Crystal & Space group & System & Method & Remark & Result & experimental value \\
\hline
Be2Nb & P6/mmm & - & HSE & - & volume 11.5 Å³/atom & - \\
LaCu2AsP & I4mm & at the lattice parameters of LaRu2AsP & r²SCAN & - & resistivity times mean free path, ρλ (along c) 12.14 10⁻¹⁶ Ω m² & - \\
ordered Ga0.4Al0.6As & Cm & uniaxially strained by -2.4% along [100] & HSE & - & calculated smallest direct gap 2.087 eV; energy relative to the unstrained cell 5.604 meV/atom; uniaxial stress, positive in tension -3.260 GPa & - \\
Na2SrSbF & P4/mmm & - & GGA-PBEsol & - & mean electron mass 0.20 m_e & - \\
Pb6CdSe7 & I4/mmm & - & r2SCAN+rVV10 & - & volume 28.2 Å³/atom & - \\
Na2WO4 & I-42m & - & HSE & - & calculated smallest direct gap 6.408 eV & - \\
Si2CGe & P63mc & - & HSE & - & calculated band gap 0.00 eV & - \\
K2Na2SiCN4 & Cm & - & r2SCAN+D4 & - & mean electron mass 0.60 m_e & - \\
FePtNi10 & C2/m & uniaxially strained by -2.4% along [010] & HSE & - & calculated band gap 0.00 eV & - \\
Sr3Al2S6 & I4/mmm & - & HSE & doubtful: it includes the strain energy of another functional's geometry & energy of formation -1.73 eV/atom & - \\
SiSn & Cm & at 6 GPa & LDA & - & volume 23.7 Å³/atom & - \\
Sr2BiNbO6 & R-3 & - & MACE-MPA-0 (machine-learned potential) & - & energy of formation -2.59 eV/atom & - \\
CsLiZnF6 & P312 & sheared by +4.5% between the [11-20] and [1-100] axes & r²SCAN & without LO-TO splitting & top optical phonon 502 cm-1 & - \\
ScAsSe3 & P21/m & - & GGA-PBEsol & doubtful & mean electronic relative permittivity 15.41; mean lattice thermal conductivity at 300 K 2.060 W/(m K); mean lattice thermal conductivity at 300 K with a single isotope of each element 2.068 W/(m K); long-wavelength refractive index (mean over directions) 3.926 & - \\
CaCdF4 & I41/amd & - & PBEsol+D3(BJ) & - & calculated band gap 4.33 eV & - \\
CaF2 & Fm-3m & sheared by +3.38% between the [110] and [001] axes & r²SCAN & - & lowest optical phonon at the zone centre (negative if imaginary) 246.0 cm⁻¹; mean electronic relative permittivity 2.192; long-wavelength refractive index (mean over directions) 1.480 & unstrained CaF2 (Fm-3m): refractive index = 1.434 (at 589 nm); unstrained CaF2 (fluorite, Fm-3m): electronic permittivity = 2.05 (300 K, FT-IR reflectivity and transmittance with Lorentz fit) \\
NiAg2Si & I-4m2 & - & r²SCAN & doubtful: it relaxed to a cell whose proportions differ from the given one's by over 8%; without LO-TO splitting & top optical phonon 210 cm-1 & - \\
MnFe2Pt3 & P4/mmm & - & r²SCAN & not the ground state & energy of formation -0.35 eV/atom & - \\
ZrGeO4 & Cmmm & (001) biaxial strain, ε = +1.5% & DD-PBE0 & - & calculated smallest direct gap 3.492 eV & - \\
ordered AlAs0.2Sb0.8 & Imm2 & - & HSE & - & calculated smallest direct gap 1.585 eV & - \\
Cs3KBeBi2 & R3m & - & r²SCAN & - & hole mass (harmonic mean over directions) 1.752 m_e; highest zone-centre vibration of the computed cell 652.2 cm⁻¹; energy of mixing from Cs4BeBi2 and K4BeBi2 in the R-3m structure 14.32 meV/atom & - \\
LaAuZnGa2 & I-4m2 & - & HSE & - & bulk modulus 87 GPa & - \\
high-pressure δ-V2O5 & - & +4.5% biaxial strain in (010), no Poisson relaxation & GGA-PBEsol & - & calculated smallest direct gap 1.484 eV & unstrained V2O5 (Pmmn): smallest direct gap = 2.3 eV (powder, diffuse reflectance) \\
hexagonal ZnSe & - & (11-20) biaxial strain, ε = +2% & GGA-PBEsol & - & lowest optical phonon at the zone centre (negative if imaginary) 56.49 cm⁻¹; mean lattice thermal conductivity at 300 K 14.29 W/(m K); lattice thermal conductivity across the c axis at 300 K 14.12 W/(m K); lattice thermal conductivity along the c axis at 300 K 14.65 W/(m K); mean lattice thermal conductivity at 300 K with a single isotope of each element 14.98 W/(m K) & unstrained ZnSe (F-43m): thermal conductivity = 18 W/(m K) (polycrystal, CVD), thermal conductivity = 0.19 W/(cm K) (300 K, lattice part), thermal conductivity = 0.19 W/(cm K), or 19 W/(m K) (298 K) \\
SICl & P1 & - & HSE06+D3 & without LO-TO splitting & top optical phonon 512 cm-1 & - \\
Pb2Sn2TeSSe2 & Pm & - & LDA & doubtful: it includes the strain energy of another functional's geometry & energy of mixing from PbSnSSe and PbSnTeSe in the P21/m structure 24.76 meV/atom & - \\
AgCuO2 & Pmna & - & HSEsol+SOC & doubtful: the run may have ended in a false, metastable or unconverged electronic or spin state & density of states within about 0.2 eV of the Fermi level 0.305 states/eV per atom & - \\
In2Ga2PNAs2 & Pm & - & AM05 & - & volume 21.3 Å³/atom & - \\
Li2CdI4 & Cmmm & - & GGA-PBEsol & - & static permittivity 12.6 & - \\
AuMgCu2 & P4/mmm & - & HSE & - & energy of formation -0.24 eV/atom & - \\
CaCuAg & Imma & - & r²SCAN & - & calculated band gap 0.00 eV & - \\
CuC2N3 & Cmcm & - & MS1 & doubtful: it includes the strain energy of another functional's geometry & energy of formation 0.43 eV/atom & - \\